DFT results

GGA-PBE predicts that FeCoAgPb (No. 216) (P = 6 GPa) has a theoretical band gap of 0.00 eV.
LDA predicts that Ba2SrTi3O9 (No. 123) has a theoretical band gap of 1.73 eV.
LDA gives Ge2Y2Te5 (No. 164) ((0001) plane strained biaxially by +3%) a theoretical band gap of 0.60 eV.
Measurements on Ga0.5Al1.5O3 (alloy, R-3c) find a band gap of 7.88 eV (film, XPS energy-loss onset). HSE06@PBE predicts that ordered Ga0.5Al1.5O3 (No. 148) has a theoretical band gap of 6.45 eV.
When ZrO2 (Fm-3m) is measured, the band gap is 5.8 eV (cubic fluorite, indirect). GW (G₀W₀@PBE) predicts that fluorite zirconium(IV) oxide has a theoretical band gap of 4.72 eV.
AM05 predicts that Rb4SnO4 (No. 2) has a theoretical band gap of 2.23 eV.
WC gives Au2AlSn (No. 187) (under uniaxial strain of -0.75% in the [0001] direction) a theoretical band gap of 0.00 eV.
LDA gives InGaSe2Te (Cm) a theoretical band gap of 0.00 eV.
PBE+SOC gives cubic caesium lead fluoride (under uniaxial strain of +0.75% in the [001] direction) a theoretical band gap of 1.63 eV.
Measurements on VO2 (P21/c) find a band gap of 0.7 eV (300 K). HSE gives rutile vanadium(IV) oxide (remark: doubtful: the gap is so narrow that the bands may be crossed or inverted) a theoretical band gap of 0.14 eV.
revPBE predicts that RuFe5Pt2 (No. 65) has a theoretical band gap of 0.00 eV.
HSE06@PBE predicts that WSeTe (No. 187) has a theoretical band gap of 1.13 eV.
revPBE gives GaAl2Sb2As (No. 156) ((10-10) plane strained biaxially by +1%) (remark: doubtful: so small a gap may close between the k-points) a theoretical band gap of 0.02 eV.
When Cd0.25Zn0.75S (alloy, P63mc) is measured, the band gap is 3.2 eV (film, optical absorption). GGA-PBE gives CdZn3S4 (Pm) a theoretical band gap of 1.82 eV.
LDA predicts that YReFe2Si2 (No. 65) (in the YReRu2Si2 lattice) has a theoretical band gap of 0.00 eV.
vdW-DF-cx predicts that antiperovskite Ti3InN (under uniaxial strain of +1.5% in the [110] direction) has a theoretical band gap of 0.00 eV.
GGA-PBEsol predicts that BaCaCr2O6 (No. 123) (under biaxial strain of -3% in the (001) plane, other dimensions fixed) (remark: not the ground state) has a theoretical band gap of 0.00 eV.
PBE+D3 gives SnGeSi4N8 (No. 6) a theoretical band gap of 2.83 eV.
SCAN predicts that ordered Zr0.75Ti0.25O2 (No. 38) has a theoretical band gap of 3.15 eV.
r²SCAN0 predicts that InGa3SeS3 (No. 156) (under uniaxial strain of -1% in the [0001] direction) has a theoretical band gap of 2.90 eV.
As measured, C (diamond, Fd-3m) has a band gap of 5.47 eV (300 K). GW (G₀W₀@PBEsol) predicts that 4H diamond (C) (P63/mmc) has a theoretical band gap of 5.82 eV.
Measurements on unstrained LaScO3 (Pnma) find a band gap of 6.0 eV (onset of optical conductivity). HSE gives LaScO3 (P-3m1) (on the lattice of LaYO3) a theoretical band gap of 4.66 eV.
Measurements on SnO2 (tetragonal, P42/mnm) find a band gap of 3.6 eV. HSE03 predicts that SnO2 (tin(IV) oxide) (No. 154) has a theoretical band gap of 3.09 eV.
HSE gives KRbAl2Ge2O8 (No. 143) ((0001) plane strained biaxially by +1%) a theoretical band gap of 5.31 eV.
GGA-PBE gives CdHgZn2S4 (No. 156) a theoretical band gap of 0.74 eV.
LDA predicts that In6P5As (No. 21) (remark: doubtful: the gap is so narrow that the bands may be crossed or inverted) has a theoretical band gap of 0.07 eV.
PBE+D3(BJ) gives a two-dimensional crystal of InSbSeTe2 a theoretical band gap of 0.75 eV.
r²SCAN predicts that Pb2ZrNbO6 (P4/mmm) (started as Pmmm) has a theoretical band gap of 0.00 eV.
In experiments on unstrained LiZnP (half-Heusler, F-43m), the band gap is 2.04 eV. GW (G₀W₀@PBE) predicts that Nowotny–Juza lithium zinc phosphide ((001) plane strained biaxially by +2%) has a theoretical band gap of 1.64 eV.
r²SCAN gives YScN2 (No. 123) a theoretical band gap of 0.39 eV.
revTPSS gives Pb2HfSnO6 (P4/mmm) (at 20 GPa) a theoretical band gap of 2.51 eV.
Measurements on In0.5Al0.5P (zincblende random alloy, F-43m) find a smallest direct gap of 2.6 eV (film, low-temperature optical absorption). PBE+D3 predicts that ordered In0.5Al0.5P (No. 115) ((001) plane strained biaxially by -0.5%) has a theoretical band gap of 1.65 eV.